- ilmenite LiNbO3: r²SCANh, of the electrons alone, at long wavelengths optical birefringence 0.361, refraction index 1.997; vs experimental value: LiNbO3 (R3c): size of the birefringence = 0.09 (single crystal, at 589 nm), refractive index = 2.2 (at 1550 nm)
- rocksalt ScSe [Fm-3m]: PBEsol volume 19.6 Å³/atom; vs experimental value: volume = 20.09 Å³/atom (diffraction)
- Ge3 Mn2 V1 [Cmmm]: r2SCAN elastic shear modulus 71 GPa, E-modulus 168 GPa
- Ag2 S4 Si1 Zn1 [I-42m]: r2SCAN volume 20.8 Å³/atom